Calculated properties

Compound & Space group & System & Theory & Cell volume per atom [Å³/atom] & experiment \\
\hline
Sn2ZrS4Se2 & P3m1 & external pressure of 4 GPa & r2SCAN+D3(BJ) & 21.7 & - \\
Al7CuLa2 & P4mm & - & DFT-LDA & 19.5 & - \\
GaBP2 & P-4m2 & -1% uniaxial strain along [001] & WC & 15.7 & - \\
Pd2La2SiAs & P-6m2 & external pressure of 2 GPa & HSE06 hybrid DFT & 22.0 & - \\
Pd3Nb & Fmmm & - & DFT (PBEsol) & 15.0 & Pd3Nb (I4/mmm): volume 14.90 Å³/atom (diffraction) \\
B4P2AsSb & P-4m2 & -4.5% [001] uniaxial strain & PET-MAD-S 1.6 (machine-learned potential) & 13.3 & - \\
Al5MoSc2 & I4mm & - & r2SCAN meta-GGA & 17.0 & - \\
LuZrGe & P4/nmm & - & r2SCAN+D3(BJ)-ATM & 21.9 & - \\
GeHgSe2 & R3m & - & rVV10 & 28.5 & - \\
PtRu & Pmma & - & HSE06 hybrid DFT & 14.2 & - \\
ZnNiPdLa & R3m & - & vdW-DF3-opt1 & 18.8 & - \\
Zn2MgO3 & I4/mmm & - & PET-MAD-S 1.6 (machine-learned potential) & 9.6 & - \\
Ag3C3N3Te2S & Cm & - & PET-MAD-S 1.6 (machine-learned potential) & 27.1 & - \\
Hg8S6TeSe & Pm & - & HSE06 hybrid DFT & 27.4 & - \\
Ba2ZnGe & R3m & - & HSE06 hybrid DFT & 38.7 & - \\
ZnCaGe & F-43m & - & r2SCAN meta-GGA & 21.6 & - \\
CaLaPdCu & F-43m & - & DFT-LDA & 21.4 & - \\
Ga3Al2N5 & I-4m2 & at 4 GPa & PET-OMAD-S (machine-learned potential) & 10.8 & - \\
AlPt2ScCa & I-4m2 & - & PET-OMAD-S (machine-learned potential) & 20.0 & - \\
TiAg2CdS4 & I-4 & - & DFT (PBEsol) & 22.4 & - \\
Ga3InSb3As & Pmm2 & - & SOGGA & 28.1 & - \\
Pt9TiHf2 & P-3m1 & -2.25% (0001) biaxial strain & r2SCAN+rVV10 & 15.1 & - \\
Sr3Mg2Cu2As4 & P-3m1 & - & DFT (PBEsol) & 22.8 & - \\
Sn4NiPd & P4/mmm & - & PET-OMat-S (machine-learned potential) & 22.2 & - \\
AgCuSe4O10 & P-1 & - & r2SCAN+D3(BJ) & 14.5 & - \\
CaCuSn & P4/nmm & - & SevenNet-l3i5 (machine-learned potential) & 24.0 & - \\
AgCsBr2 & R-3m & - & DFT (PBEsol) & 31.8 & AgCsBr2 (Cmcm): volume 33.86 Å³/atom (diffraction) \\
AgAlO2 & P63/mmc & -1% biaxial strain in the (0001) plane & PET-OMAD-S (machine-learned potential) & 10.8 & unstrained AgAlO2 (P63/mmc): volume 11.09 Å³/atom (diffraction) \\
Zr2S3Se & P-3m1 & - & rVV10 & 23.9 & - \\
Cs3KRb2Au3I3 & Cm & - & PET-MAD-S 1.6 (machine-learned potential) & 48.0 & - \\
Al2In3P2Sb3 & R3m & -3% (0001) biaxial strain & SevenNet-0 (machine-learned potential) & 28.9 & - \\
Zr2MgC & P63/mmc & - & revTPSS & 18.9 & - \\